Simulation summary

1. Bi$_2$O$_2$Se(101) slab (space group I4/mmm, No. 139), 11.1 Å slab: DFT-PBEsol electron affinity (EA) 3.28 eV
2. In3Al2P2As3 (space group Cm), (010) surface, 8.3 Å film: HSE06@PBE electron affinity (EA) 3.76 eV
3. 2H-MoTe2 (space group P63/mmc), sheet, 3 layers: r²SCAN+rVV10 electron affinity (EA) 3.97 eV; vs experiment: MoTe2 (P63/mmc): electron affinity 4.14 eV (film, 5.6 nm, UPS valence edge combined with the Tauc gap)
4. rutile TiO$_2$(101) slab, 10.0 Å slab: DFT-HSE06 electron affinity (EA) 4.12 eV; vs experiment: TiO2 (rutile, P42/mnm): electron affinity 3.9 eV (approximate)
5. Li2GeO3 (space group Cmc21), (100) surface, 9.6 Å film: DFT-PBEsol electron affinity (EA) 2.46 eV
6. Sb2SSeTe (space group P21/m, No. 11), two-dimensional crystal, 1 monolayer: PBE+D3(BJ) electron affinity (EA) 4.45 eV
7. Mg$_2$Zn$_2$S$_3$Se(11$\bar{2}$0) slab (space group P3m1, No. 156), 9.8 Å slab: WC electron affinity (EA) 3.26 eV
8. Mo$_2$Se$_3$Te, 2D slab: HSE06@PBE (remark: doubtful) electron affinity (EA) 3.30 eV
9. beta-Si$_3$N$_4$(0001) slab, 5.8 Å slab: DFT-PBEsol electron affinity (EA) 3.92 eV; vs experiment: Si3N4 (amorphous): electron affinity 2.1 eV
10. Al$_4$PAs$_2$Sb(11$\bar{2}$0) slab (space group P3m1, No. 156), 8.2 Å slab: vdW-DF-cx electron affinity (EA) 3.69 eV
11. Ge4S2SeTe (space group Cm), sheet, 2 layers: DFT (LDA) (remark: doubtful) electron affinity (EA) 4.09 eV
12. antifluorite Li$_2$Te(111) slab (space group Fm$\bar{3}$m, No. 225), 11.3 Å slab: vdW-DF-cx electron affinity (EA) 1.25 eV
13. ZrS$_2$(100) slab (space group Pca2$_1$, No. 29), 12.8 Å slab: optB88-vdW electron affinity (EA) 3.35 eV
14. In$_2$Ga$_3$P$_5$(100) slab (space group Imm2, No. 44), 8.0 Å slab: PBE0@PBE electron affinity (EA) 3.38 eV
15. monoclinic HfO2 (space group P21/c), (001) surface, 10.5 Å film: DFT-PBEsol electron affinity (EA) 3.04 eV; vs experiment: HfO2 (phase not stated): electron affinity 2.5 eV
16. NaBaBi (space group P-62m), (10-10) surface, 14.8 Å film: PBE+D3(BJ) electron affinity (EA) 2.29 eV
17. 3C-SiC(110) slab (space group F$\bar{4}$3m, No. 216), 7.8 Å film with H-terminated surfaces: HSE06@PBE electron affinity (EA) 2.67 eV
18. Zn$_2$STe(11$\bar{2}$0) slab (space group R3m, No. 160), 4.0 Å slab: revTPSS electron affinity (EA) 2.86 eV
19. InAgTe$_2$(100) slab (space group P$\bar{4}$2$_1$m, No. 113), 3.7 Å slab: r²SCAN+D3(BJ) electron affinity (EA) 4.46 eV
20. Sb$_2$Se$_3$, 2D slab: DFT-HSE06 electron affinity (EA) 4.17 eV
21. α-SnO (space group P4/nmm), sheet, 1 layer: DFT (LDA) electron affinity (EA) 2.49 eV; vs experiment: SnO (P4/nmm): electron affinity 3.8 eV (printed film about 4 nm thick, UPS)
22. GaAl$_2$Sb$_3$, (11$\bar{2}$0)-oriented film, ≈9-Å-thick layer, film plane {110} in the underlying cubic frame, outermost Sb exchanged for As: HSE06@PBE electron affinity (EA) 3.86 eV
23. Ge$_2$N$_2$O(110) slab (space group Cmc2$_1$, No. 36), 14.8 Å slab: vdW-DF-cx electron affinity (EA) 4.53 eV
24. zinc-blende CdTe(110) slab (space group F$\bar{4}$3m, No. 216), 11.5 Å slab: DFT-r2SCAN electron affinity (EA) 3.69 eV; vs experiment: CdTe (zinc blende, F-43m): electron affinity 4.3 eV